Computed values

When quadruple perovskite LaCu3Fe4O12 is calculated with r²SCAN+U, the compression modulus is 206 GPa. In the lab, it shows a bulk modulus of 133 GPa (volume against hydrostatic pressure).

When Ti3SeBr7 (space group P3m1, No. 156) is calculated with r²SCAN+rVV10, the theoretical band gap E_g is 0.9 eV.

We ran r²SCAN+D4 on MoBr3 (space group Pmmn) and found that its V/N is 30 A^3/atom. Experiment gives it a volume of 28.53 Å³/atom (diffraction).

When NbReO6 (space group P1, No. 1) is calculated with r²SCAN+U, the theoretical band gap E_g is 1.9 eV.

We ran r2SCAN on D022 HfAl3 and found that its magnetic moment is 0.0 μB per atom.

When Sr2GaNbO6 (space group I4/m, No. 87) is calculated with r2SCAN, the theoretical band gap E_g is 3.9 eV. In experiments on it, the band gap is 3.8 eV (powder, diffuse reflectance).

We ran r²SCAN+rVV10 on KNa4BiO5 (space group C2/m, No. 12) and found that its modulus of rigidity (G) is 31 GPa and its Young's modulus E is 75 GPa.

We ran r²SCAN+rVV10 on In2Po2Te (space group R3m) and found that its compression modulus is 29 GPa.